Simulation summary

We ran DFT-PBEsol on cubic perovskite monostrontium ruthenate (remark: doubtful) and found that its aggregate compressional wave velocity V_P is 6.626 km/s, its polycrystalline transverse sound velocity is 3.507 km/s and its elastic-constant Debye temperature T_D is 510.8 K. In the lab, SrRuO3 (Pnma) shows a longitudinal speed of sound of 6.31 km/s (at 97% of the theoretical density, at room temperature, by ultrasonic pulse-echo, on a sintered polycrystal), a transverse speed of sound of 3.08 km/s (at 97% of the theoretical density, at room temperature, by ultrasonic pulse-echo, on a sintered polycrystal) and a Debye temperature of 448 K (polycrystal, from elastic constants, speeds of sound).